Compound, Symmetry, Case, Theory, Volume [Å³ per atom], experimental value
TiSiO₄, P2/c, -, SevenNet-l3i5 (machine-learned potential), 10.1, -
Cd₄SeTe₃, R3m, -, LDA, 32.0, -
NaAgLu₂O₄, I4̄m2, -, PBEsol, 12.9, -
W₂Ag, Fmmm, +1.5% uniaxial strain along [100], PET-OMAD-S (machine-learned potential), 16.0, -
MnCo, P6̄m2, +3% uniaxial strain along [0001], PET-MAD-S 1.6 (machine-learned potential), 10.4, -
SrFeSnBi, I4/mmm, -, MACE-MPA-0 (machine-learned potential), 27.0, -
NiWO₄, Cmmm, spins alternating (010) planes, rev-vdW-DF2, 10.6, NiWO4 (P2/c): volume = 10.65 Å³/atom (diffraction)
Al₃AgSn, Cm, -, SevenNet-l3i5 (machine-learned potential), 19.2, -
Sc₂InGaO₆, P3̄m1, +3% uniaxial strain along [11-20], PBE, 12.7, -
B₂NP, P3m1, +1% uniaxial strain along [1-100], MACE-MPA-0 (machine-learned potential), 9.1, -
Eu₄OCl₆, P6₃mc, -, PBE+U, 26.1, volume = 25.15 Å³/atom (diffraction)
MgGeSn2O6, R3, -, PBE, 12.6, -
wurtzite HgSe, P6₃mc, -, Stillinger-Weber (force field), 28.1, HgSe (F-43m): volume = 28.07 Å³/atom (diffraction)
Cs₂AuPI₆, P4/mmm, -, r²SCAN, 39.1, -
KMo₃S₃, P6₃/m, -, LDA, 19.5, -
Al2SeS, R3m, -, LDA, 22.4, -
TaNbO₅, I4mm, -, PET-OMat-S (machine-learned potential), 19.5, -
Ga₂AlSb₃, P3m1, -, PBE, 30.0, -
GeSe, Cmcm, -, rev-vdW-DF2, 23.0, GeSe (Pnma): volume = 22.91 Å³/atom (diffraction)
Ge₃Si₅C₄, Pm, -0.8% biaxial strain in the (100) plane, PET-OMAD-S (machine-learned potential), 13.3, -
ilmenite-type MnGeO₃, -, -, PET-OMat-S (machine-learned potential), 10.9, MnGeO3 (Pbca): volume = 12.07 Å³/atom (diffraction)
Ti2CO, R-3m, -2% biaxial strain in the (11-20) plane, PBE, 9.8, -
hcp Cd, -, -4.5% biaxial strain in the (0001) plane, r²SCAN, 21.3, unstrained Cd (P63/mmc): volume = 21.59 Å³/atom (diffraction)
Sr₂Cl₂BrI, R3m, +2.4% biaxial strain in the (0001) plane, PBEsol, 33.8, -